DFT results

lithium cadmium vanadium oxide (LiCdVO4) (space group Cmcm) by HSE06 hybrid DFT → calculated bandgap energy 4.5 eV
B2 KI by HSE06 hybrid DFT → calculated bandgap energy 4.3 eV; vs lab value: KI (rocksalt, Fm-3m): band gap = 6.3 eV (80 K, direct, Γ15(3/2)-Γ1 interband threshold, optical absorption)
cubic double perovskite Cs2AgSbI6 by HSE06 hybrid DFT → calculated bandgap energy 0.9 eV
yttrium platinum silicide (YPtSi) (space group P63/mmc) by r2SCAN meta-GGA → calculated bandgap energy 0.0 eV
Ca3Fe5O11 (space group Pm) by r2SCAN+U → calculated bandgap energy 0.2 eV
VMn2Zn (space group Fm-3m) by r2SCAN meta-GGA → calculated bandgap energy 0.0 eV
iron vanadium oxide (FeVO4) (space group F-43m) by PBE+U → calculated bandgap energy 2.3 eV; vs lab value: FeVO4 (P-1): optical gap = 2.1 eV
Mg3N2 (space group Pn-3m) by HSE06 hybrid DFT → calculated bandgap energy 2.2 eV; vs lab value: Mg3N2 (Ia-3): band gap = 2.8 eV
rubidium scandium hafnium oxide (RbScHf2O6) (space group P-3m1) by G0W0 with spin-orbit coupling → calculated bandgap energy 5.8 eV
CaLu2O2F4 (space group P-3m1) by HSE06 hybrid DFT → calculated bandgap energy 6.8 eV
Cd2B2O5 (space group Pnn2) by r2SCAN meta-GGA → calculated bandgap energy 2.9 eV
zirconium osmium selenide (ZrOsSe) (space group F-43m) by HSE06 hybrid DFT → calculated bandgap energy 0.0 eV
Rb2AgMoI6 (space group Fm-3m) by HSE06 hybrid DFT → calculated bandgap energy 1.8 eV
KBa2Au2Bi (space group P-3m1) by HSE06 hybrid DFT → calculated bandgap energy 0.0 eV
BaMgSi (space group Cmc21) by HSE06 hybrid DFT → calculated bandgap energy 0.3 eV
barium ruthenium platinum arsenide (BaRuPtAs2) (space group I4/mmm) by r2SCAN meta-GGA → calculated bandgap energy 0.0 eV